First-principles data

PBEsol run on Pt3Se6S2 in P1 finished: density of states within about 0.4 eV of the Fermi level = 0.470 states/eV per atom, shear modulus (Hill average) = 40.89 GPa, Young's modulus (Hill average) = 101.6 GPa, highest zone-centre vibration of the computed cell = 313.0 cm⁻¹, Poisson's ratio (Hill average) = 0.243, longitudinal speed of sound in a polycrystal = 3.693 km/s
mBEEF run on monoclinic BaSnHgO₂Cl₂ in Cm, no. 8, using the SnPbHgO₂Cl₂ cell parameters finished: computed band gap = 2.62 eV
DD-RSH-CAM run on LiAg3TiS4 in P-43m finished: computed band gap = 3.22 eV
rVV10 run on Bi2TeSe2 in C2/m finished: volume = 32.1 Å³/atom; vs lab value: Bi2TeSe2 (R-3m): volume = 29.43 Å³/atom (diffraction)
OFR2 run on hexagonal TiRhSn in P6₃/mmc, no. 194 finished: volume = 16.5 Å³/atom
r2SCAN run on trigonal Zr₄In₂BO in P3̄m1, no. 164 finished: volume = 18.7 Å³/atom
PBEsol run on orthorhombic TaMo in Imma, no. 74 finished: volume = 16.4 Å³/atom
HSE06 run on orthorhombic TaPt in Pmma, no. 51 finished: energy of formation = -0.74 eV/atom